Computed values

PBEsol run on Sr4Zn3Ga (No. 25) finished: computed band gap = 0.00 eV
SCAN run on PbZnSe2 (No. 166), P = 1.5 GPa finished: computed band gap = 0.00 eV
HSE06+D3(BJ) run on V2MoSe6 (No. 2), chemically ordered, P-1 finished: computed band gap = 0.00 eV
HSE06 run on BaZn2 (No. 74) finished: computed band gap = 0.00 eV
HSE06 run on AuIn (No. 62), +3.6% strain along the [100] axis, no transverse cell relaxation finished: computed band gap = 0.00 eV [experimental value: unstrained AuIn (phase not stated): band gap = 0 eV (a metal, no gap)]
HSE06 run on La2NOCl (No. 156), in the Ac2NOCl lattice finished: computed band gap = 3.47 eV
HSE06 run on ordered TiRhAs0.75P0.25 (No. 6) finished: computed band gap = 0.00 eV
HSE06 run on Mn7CuN2 (No. 123) (remark: doubtful) finished: computed band gap = 0.00 eV
HSE06 run on KP3O8 (No. 12) finished: computed band gap = 7.00 eV
SOGGA run on rocksalt YSe, +1.6% axial strain in the [001] direction finished: computed band gap = 0.00 eV [experimental value: unstrained YSe (Fm-3m): band gap = 0 eV (a metal, no gap)]
M06-SX run on β-SnSe, (001) in-plane biaxial strain of +3% finished: computed band gap = 0.68 eV [experimental value: unstrained SnSe (orthorhombic layered (GeS type), Pnma): band gap = 0.8 eV (single crystal, 300 K, optical reflectance)]
HISS+SOC run on Sr2Cu2BiSb (No. 115), in the Ca2Cu2BiSb lattice finished: computed band gap = 0.00 eV